DFT results

Ba2CaWS6 (space group I4/m), La substituting for Ba, 1 in 6 by r2SCAN (remark: doubtful: the moment doesn't fit the electron count, so bands are partly filled on this k-mesh) => net spin moment of the cell 0.520 μB, largest spin moment on one atom 0.170 μB
Ta2Si (space group I4/mcm), (101) slab, film 9.8 angstroms in thickness by r2SCAN => density of states within about 0.2 eV of the Fermi level 0.757 states/eV per atom
ordered GaAs0.75P0.25 (space group P-43m) by PBEsol => calculated widest gap near the Fermi level 0.457 eV, calculated gap between filled and empty levels 0.457 eV [experiment: GaAs0.75P0.25 (alloy, F-43m): band gap 1.72 eV (film, photoluminescence)]
trirutile-type MgTa2O6, (001) slab, film 9.2 angstroms in thickness by PBEsol => ionization potential 7.59 eV
Sn2GeSeTe2 (space group P3m1) by PET-OMAD-S (machine-learned potential) => elastic constant C44 29.67 GPa, Poisson's ratio (Hill average) 0.267, longitudinal speed of sound in a polycrystal 3.201 km/s, transverse speed of sound in a polycrystal 1.804 km/s, elastic Debye temperature 197.3 K
corundum-type V2O3 (space group R-3c) by WC => net moment 0.45 μB per atom
NbSb2O3 (space group P4/mmm) by PBE (remark: doubtful: it includes the strain energy of another functional's geometry) => energy of mixing from NbO and SbO in the Pm-3m structure 178.7 meV/atom
InGaAl2P3As (space group Cm) by PW91 => hole mass (harmonic mean over directions) 0.206 m_e, energy of mixing from Ga2Al2P3As and In2Al2P3As in the Cm structure 3.203 meV/atom
cubic CoGe, As incorporated on the Ge sublattice, 1 of 16 replaced by PBEsol => lattice constant a 4.571 Å, mean distance from the doped site to its 13 nearest neighbours 2.629 Å, change in volume per atom 0.182 %
LiMgN, (101) slab, thickness ~12 Å, Cu replacing the outermost Li atoms by rev-vdW-DF2 => electron affinity 2.55 eV
Fe5PtNi4 (space group Pmmm), (110) slab, film 4.2 angstroms in thickness by PBE => work function 4.82 eV
Cs2SiF6 (space group Fm-3m), (110) slab, film 6.3 angstroms in thickness by MS2 (remark: doubtful: it includes the strain energy of another functional's geometry) => surface energy 0.16 J/m²